formula & space group & system & experimental value & theory & remark & result \\
\hline
PtCu & C2/m & (100) surface, 14.6 Å film & - & MEAM (force field) & - & specific surface energy 1.9 J m⁻² \\
Hf2Te3S3 & Pm & sheet, 3 layers & - & PBE+D3(BJ) & doubtful & cleavage energy 0.3 J m⁻² \\
Mg2SnO2Se2 & Cm & - & - & LDA & - & volume per atom 20 Å³/atom \\
orthorhombic NiCuZn2 & #47 & neutral zinc monovacancy, supercell size: 32 atoms, reference: pure elements & - & PBEsol & - & energy of formation 1.6 eV \\
W2Mo5 & - & (0001) film, about 13 Å thick ({111} on the underlying cubic axes), with Nb for the outermost Mo & - & PBE & - & WF 3.5 eV \\
GeSiO4 & Cmmm & (010) surface, 15.3 Å film & - & MACE-MPA-0 (machine-learned potential) & - & specific surface energy 1.0 J m⁻² \\
W3Mo2 & Fmmm & (010) surface, 4.5 Å film & - & PBEsol & doubtful: it includes the strain energy of another functional's geometry & specific surface energy 3.4 J m⁻² \\
rutile TiO2(1 0 0) slab & - & film thickness 11.5 Å & TiO2 (rutile, P42/mnm): electron affinity = 4 eV (single crystal, vacuum-reduced n-type, derived using Au work function 4.9 eV, Au Schottky barrier height) & revPBE & - & conduction band minimum below the vacuum level 5.4 eV \\
In2Ga2AlAs5 & R3m & neutral As-on-Ga antisite (site 2 of 2), 40-atom cell & - & PBEsol & - & mean radial displacement of the defect's first coordination shell (positive outward) 0.086 Å; largest displacement of a host atom 0.121 Å \\
Hf3CN2 & P-3m1 & B substituting for N, 1 in 8 & - & r2SCAN & - & density of states N(E) averaged over approximately EF ± 0.4 eV 0.214 states/eV per atom \\
CaCuP & P63/mmc & - & a = 4.06, c = 7.811 Å (powder XRD) & r2SCAN & - & a 4.011 Å; unit-cell edge length c 7.892 Å; volumetric mass density 4.066 g/cc; average nearest-neighbor distance 2.558 Å; shortest nearest-neighbor distance 2.316 Å \\
tetragonal SrBiS2F & #129 & two-dimensional (2D) nanosheet, 2L & - & r²SCAN+D3(BJ) & - & ionization potential 5.3 eV \\
Pt2S2SeTe & Cm & (010) surface, 7.5 Å film & - & LDA & - & density of states N(E) averaged over approximately EF ± 0.2 eV 0.569 states/eV per atom \\
trigonal GaAlNP & #156 & nitrogen-site carbon, on 1 of 9 sublattice sites & - & MACE-MPA-0 (machine-learned potential) & - & substitutional energy 2.2 eV \\
orthorhombic TiPtSi2(0 1 0) slab & #31 & film thickness 10.9 Å & - & PBEsol & - & WF 4.2 eV \\
cubic Mn6MgInC2 & #225 & - & - & LDA & - & net magnetization 0.9 μ_B/atom \\
orthorhombic TiVS2(0 1 0) slab & #26 & film thickness 17.4 Å & - & PBEsol & - & average nearest-neighbor distance 2.326 Å; slab thickness d between the centres of the outermost atoms 16.26 Å; shortest nearest-neighbor distance 2.262 Å \\
Li2ZnGeO4 & C2/m & (010) surface, 5.8 Å film & - & PBEsol & - & ionization potential 6.3 eV \\
β-GaS & - & - & volume = 21.57 Å³/atom (diffraction) & r²SCAN+D3(BJ)-ATM & - & volume per atom 22 Å³/atom \\
CuBiO3 & R-3c & - & - & PBE & - & a 5.580 Å; unit-cell edge length c 15.22 Å; volumetric mass density 7.780 g/cc; average nearest-neighbor distance 1.964 Å; average distance between Cu and its 3 nearest neighbours 1.896 Å \\
Ti2CSi & Pmn21 & - & - & PBEsol & - & density of states N(E) averaged over approximately EF ± 0.2 eV 0.387 states/eV per atom \\
InGa4As4Sb & R3m & (11-20) surface, 4.1 Å film & - & PBEsol & - & average nearest-neighbor distance 2.446 Å; slab thickness d between the centres of the outermost atoms 2.941 Å; shortest nearest-neighbor distance 2.397 Å \\
cubic GaP(1 1 0) slab & - & film thickness 15.4 Å & surface energy = 1.5 J/m² (single crystal, (110) face, indentation bend fracture) & PBE & doubtful: it includes the strain energy of another functional's geometry & specific surface energy 0.7 J m⁻² \\
rhombohedral Bi2Te3 & - & - & formation enthalpy = -78.24 kJ/mol (298 K) & PBEsol & doubtful: it includes the strain energy of another functional's geometry & E_f -0.2 eV per atom \\